[r2SCAN+rVV10] SrSb (P63/mmc): Sr 4d contribution to N(EF) in states per eV per Sr atom = 0.11, Sb 5s contribution to N(EF) in states per eV per Sb atom = 0.017, Sb 5p contribution to N(EF) in states per eV per Sb atom = 0.36
[r2SCAN] PtRbSi (Cmce): distance between the nearest platinum and silicon atoms = 2.26 Å, distance between the nearest rubidium and silicon atoms = 3.67 Å
[r2SCAN] AgMgCa3 (P21/m): ε2^inter(3 eV) = 2.1, ε2^inter(5 eV) = 3.1
[r2SCAN] AlIr2Ta2Sb (I-42d): magnitude of CQ(Al) = 0.748 MHz, highest-frequency Al NQR line = 0.224 MHz, main component Vzz of the EFG tensor at Sb = 1.23 ×10²¹ V/m², quadrupole asymmetry parameter for antimony = 0.00, magnitude of CQ(Sb) = 16.2 MHz, highest-frequency Sb NQR line = 4.86 MHz
[r2SCAN shifted to the HSE06 gap] Cr2MgRaO8 (P-3m1): static refractive index n(0) = 1.95, high-frequency dielectric constant ε∞ = 3.81, refractive index at 589 nm = 2.02, birefringence Δn at long wavelengths = 0.027, birefringence value (Δn) at λ = 589 nm = 0.036, Abbe value = 18
[r2SCAN] PdCu2Si (Cmcm): hyperbolic spectral bandwidth Δ(ħω) = 0.00 eV, average imaginary part of the interband relative permittivity (800–2500 nm) = 42
[r2SCAN] Zn3Ag4MgBa2 (P-4m2): ε2^inter(0.5 eV) = 75, ε2^inter(0.75 eV) = 47, ε2^inter(1 eV) = 34, ε2^inter(1.25 eV) = 27, ε2^inter(1.5 eV) = 22, ε2^inter(2 eV) = 14
[r2SCAN] fluorite-type americium dioxide: E_form = -3.09 eV/atom [experiment: formation enthalpy = -932.3 kJ/mol (298 K, solution calorimetry)]